Simulation summary

Within r2SCAN+rVV10, NbMoMn₄AlSn(112) (space group P4/mmm, tetragonal) is found to have a surface energy γ of 1.9 J/m2.
Within DD-r2SCANH with spin-orbit coupling, Ba₂MgMoO₆ (space group Fm3̄m, cubic) is found to have a DD-r2SCANH minimum direct gap minus fundamental gap of 0.06 eV.
Within DFT (r2SCAN), Ag₂ZnI₄ (silver tetraiodozincate) (space group I4̄, tetragonal) is found to have a crystal density of 5.21 g/cc, an energy relative to the most stable decomposition products of -1 meV per atom and a crystal binding energy relative to isolated atoms of 2.23 eV atom⁻¹.
La₅YGe₄ (space group P4/mmm, tetragonal) was studied in DFT (r2SCAN), where its theoretical E_gap equals 0.0 eV.
Within r2SCAN+U, CrO(PO₄) (space group P4/n, tetragonal) is found to have an enthalpy of formation of -2.1 eV atom⁻¹.
W₃In (space group Fm3̄m, cubic) was studied in DFT (r2SCAN), where its theoretical E_gap equals 0.0 eV.
Within r2SCAN+rVV10, CoRhZrTe₆ (space group Cm, monoclinic) is found to have an enthalpy of formation of -0.5 eV atom⁻¹.
Ni₇Fe₂₂O₄₀ (space group C2, monoclinic) was studied in r2SCAN+U, where its maximum atomic magnetic moment μ_max equals 3.96 μB, its saturation magnetic polarisation Js equals 0.38 T and its magnetic energy difference ΔE = E_other − EFM (lowest-energy other order) equals -226 meV per magnetic atom.
Within r2SCAN+rVV10, InSn2Te (space group P-3m1) is found to have a modulus of elasticity in shear of 16 GPa and a Young's modulus E of 42 GPa.
Within DFT (r2SCAN), FeGaB (space group Cmcm, orthorhombic) is found to have a crystal density of 6.67 g/cc, an energy relative to the most stable decomposition products of 49 meV per atom, a crystal binding energy relative to isolated atoms of 4.69 eV atom⁻¹ and a total DOS at the Fermi energy of 0.43 per eV per atom.
Within r2SCANh, BaCrRuH₆ (space group Cc, monoclinic) is found to have a net magnetic moment μ of 0.0 μB/atom.
Within AMSET (on r2SCAN's bands), Ba₂TeSe (space group R3̄m, rhombohedral) (light: 405, lifetime: 1, gap: HSE06, bands: semilocal) is found to have an electron mobility μn in the solar cell of 24.0 cm²/(V s) and a hole mobility in the cell of 12.8 cm²/(V s).
InHfSbS5 (space group P21/m) was studied in r2SCAN+rVV10, where its enthalpy of formation equals -1.0 eV atom⁻¹.
MnP-type IrSi (space group Pnma) was studied in the RPA on formation and cohesion (on r2SCAN's orbitals), where its E_f (RPA) equals -0.64 eV atom⁻¹ and its RPA atomization energy per atom equals 6.50 eV atom⁻¹. In experiments on it, the formation enthalpy is -129 kJ/mol.
MgNiZrO4 (space group P2/c) was studied in r2SCAN+U (remark: the magnetic order is undecided), where its maximum atomic magnetic moment μ_max equals 1.69 μB, its saturation magnetic polarisation Js equals 0.19 T and its magnetic energy difference ΔE = E_other − EFM (lowest-energy other order) equals -1 meV per magnetic atom.
Within r2SCAN+rVV10, ScHS (space group P6̄m2, hexagonal) is found to have a bulk modulus B of 115 GPa.
Cs₃RbCr₃GeBr₆Cl₆ (space group R3̄m, rhombohedral) was studied in r2SCAN+rVV10, where its maximum atomic magnetic moment μ_max equals 3.55 μB, its saturation magnetic polarisation Js equals 0.25 T and its magnetic energy difference ΔE = E_other − EFM (lowest-energy other order) equals 53 meV per magnetic atom.
FeCuC (space group Pm, monoclinic) was studied in DFT (r2SCAN), where its maximum atomic magnetic moment μ_max equals 2.89 μB and its magnitude of the spin polarisation P at the Fermi energy equals 43 %.
Within DFT (r2SCAN), Sr₂GeO₃ (space group P1̄, triclinic) is found to have a volume of 18 Å^3/atom.
Sr₂RuIO₆ (space group P2₁/c, monoclinic) was studied in DFT (r2SCAN), where its volume equals 15 Å^3/atom.
Within r2SCAN+rVV10, MgSc₂Te₄ (space group C2/m, monoclinic) is found to have a theoretical E_gap of 0.7 eV.
Within DFT (r2SCAN), AlHf₂O₃ (space group P2₁/c, monoclinic) is found to have a volume of 14 Å^3/atom.
Cs₂AgRhCl₆(111) (space group Fm3̄m, cubic) was studied in DFT (r2SCAN), where its surface energy γ equals 0.2 J/m2.
Within DFT (r2SCAN), LiBe₄H₅(BH₄)₄ (space group I4, tetragonal) is found to have a crystal density of 0.57 g/cc, an energy relative to the most stable decomposition products of 30 meV per atom and a crystal binding energy relative to isolated atoms of 3.16 eV atom⁻¹.
FeAl (iron monoaluminide) (space group Imma, orthorhombic) was studied in revTPSS, where its maximum atomic magnetic moment μ_max equals 1.94 μB, its saturation magnetic polarisation Js equals 0.00 T, its magnitude of the spin polarisation P at the Fermi energy equals 0.00 % and its magnetic energy difference ΔE = E_other − EFM (lowest-energy other order) equals -39 meV per magnetic atom. As measured, FeAl (Pm-3m) has an ordered moment of 0 μB (for Fe).
Cs₂₃Ba₃GdNi₄F₄₈ (space group P1, triclinic) was studied in r2SCAN+U, where its enthalpy of formation equals -2.9 eV atom⁻¹.
Ti₃Ru₃OsSb₂ (space group R3m, rhombohedral) was studied in DFT (r2SCAN), where its bulk modulus B equals 204 GPa.
MgZnS₂ (space group P2₁/c, monoclinic) was studied in r2SCAN+rVV10, where its theoretical direct band gap equals 3.31 eV.
Within HSE06+D3, claudetite (arsenic trioxide) (space group P2₁/c, monoclinic) is found to have a volume of 15 Å^3/atom. When it is measured, the volume is 15.74 Å³/atom (diffraction).
CaAlC₂ (space group C2/m, monoclinic) was studied in r2SCAN+rVV10, where its volume equals 15 Å^3/atom.
Mn2Al4Si5O18 (space group Cccm) was studied in r2SCAN+U (remark: the magnetic order is undecided), where its maximum atomic magnetic moment μ_max equals 4.31 μB, its saturation magnetic polarisation Js equals 0.00 T and its magnetic energy difference ΔE = E_other − EFM (lowest-energy other order) equals -1 meV per magnetic atom.
W2CuSn (space group F-43m) was studied in DFT (r2SCAN), where its enthalpy of formation equals 0.6 eV atom⁻¹.